compound  space group  system  functional  remark  result  experimental value
V6MnCo  Cmmm  +1.5% biaxial strain in the (010) plane  r2SCAN meta-GGA  -  volume 12 Å³/atom  -
CaPdGa  P2₁/c  +1% equibiaxial strain in (100)  HSE06 hybrid DFT  -  density of states within about 0.4 eV of the Fermi level 0.308 states/eV per atom  -
D022 NbNi₃  -  +1% strain applied along the [001] axis  PET-OMat-S (machine-learned potential)  -  volume 12 Å³/atom  unstrained NbNi3 (I4/mmm): volume = 12.14 Å³/atom (diffraction)
CSe₂  P4₂/mnm  at 4.5 GPa  HSE06+D3  -  volume 23 Å³/atom  -
orthorhombic NiSi  Pnma  -  DFT (PBEsol)  -  calculated band gap 0.0 eV  band gap = 0 eV (a metal, no gap)
TiSiO₄  P2₁  in the SiGeO₄ lattice  r2SCAN meta-GGA  -  calculated band gap 4.2 eV  -
TaVNi₆  Pmm2  +1.2% equibiaxial strain in (010)  SOGGA  -  volume 11 Å³/atom  -
CrRh4  I4/m  -3% biaxial strain in the (001) plane, other dimensions held  r2SCAN meta-GGA  -  mean distance to the nearest neighbour 2.584 Å; shortest distance from Cr to its first shell of neighbours 2.584 Å; longest distance from Cr to its first shell of neighbours 2.653 Å  -
Sr₂LiAuP₂  Pmm2  -  PET-MAD-S 1.6 (machine-learned potential)  without LO-TO splitting  top optical phonon 439 cm-1  -
LiMgPtBi  F4̄3m  in the LiMgPtSb lattice  HSE06 hybrid DFT  -  calculated band gap 0.0 eV  -
CoPtNi₂Si₄  Fmm2  ordered I4mm structure with 100% unlike-atom pairs  r2SCAN meta-GGA  -  volume 12 Å³/atom  -
ordered Ba₀.₂₅Ca₀.₇₅S  Cmmm  -  MS-PBEl  -  volume 26 Å³/atom  -